{"compound": "BaGaAlTe4", "system": "(100) film, about 8 Å thick (on the ordered crystal's own axes), with Se for the outermost Te", "method": "HSEsol", "computed band gap [eV]": 2.75}
{"compound": "magnesium chromium oxide MgCrO₃", "space_group": "R3̄", "system": "(0001) face, 9.1 Å film", "method": "HSE06", "remark": "doubtful", "computed band gap [eV]": 1.07}
{"compound": "CuSn₂ intermetallic", "space_group": "Fm3̄m", "system": "(110) face, 11.3 Å film", "method": "HSE06", "computed band gap [eV]": 0.00}
{"compound": "sodium calcium indium fluoride NaCaInF₆", "space_group": "P3", "method": "evGW@r2SCAN", "computed band gap [eV]": 9.29}
{"compound": "ordered W₀.₅Mo₀.₅SSe", "space_group": "C2/m", "system": "ultrathin sheet, 1 layer", "method": "HSE06+D3", "computed band gap [eV]": 2.21, "experiment": "W0.5Mo0.5SSe (alloy, P63/mmc): optical gap 1.74 eV (nanostructure, UV-Vis absorbance)"}
{"compound": "uranium molybdenum carbide UMoC₂", "space_group": "Pnma", "system": "(001) face, 11.0 Å film", "method": "r2SCAN+D3(BJ)-ATM", "computed band gap [eV]": 0.00}
{"compound": "Sr2Ag2ZrS5", "space_group": "C2/m", "system": "(010) surface, 3.9 Å film", "method": "HSE06", "computed band gap [eV]": 3.86}
{"compound": "(112̄0) CsCaSbCl₆ surface", "space_group": "P312", "system": "14.0 Å film", "method": "optPBE-vdW", "computed band gap [eV]": 3.31}
{"compound": "Pt₅Cu₂Ga intermetallic", "space_group": "Pbam", "system": "(100) face, 10.7 Å film", "method": "r2SCAN+SOC", "computed band gap [eV]": 0.00}
{"compound": "(010) ordered GaP₀.₈Sb₀.₂ surface", "space_group": "Cm", "system": "7.9 Å film", "method": "PBEsol", "computed band gap [eV]": 0.97}
{"compound": "indium bismuth telluride InBiTe₂", "space_group": "R3m", "system": "(112̄0) face, 8.8 Å film", "method": "HISS", "computed band gap [eV]": 1.30}
{"compound": "CaHfIr intermetallic", "space_group": "P4/nmm", "system": "(100) face, 4.5 Å film", "method": "HSE06", "computed band gap [eV]": 0.00}
{"compound": "Mg₄Sc₅Al intermetallic", "space_group": "P4/mmm", "system": "(110) face, 5.0 Å film", "method": "HSE06", "computed band gap [eV]": 0.00}
{"compound": "Ti₂NiAl intermetallic", "space_group": "I4/mmm", "system": "(100) face, 4.1 Å film", "method": "optPBE-vdW", "computed band gap [eV]": 0.00}
{"compound": "tin oxide SnO₂", "space_group": "Fd3̄m", "system": "(001) face, 4.5 Å film", "method": "r2SCAN", "computed band gap [eV]": 1.77, "experiment": "bulk SnO2 (P42/mnm): optical gap 3.63 eV (powder, diffuse reflectance)"}
{"compound": "Si₂GeO₆", "space_group": "C2", "method": "HSE06", "computed band gap [eV]": 6.84}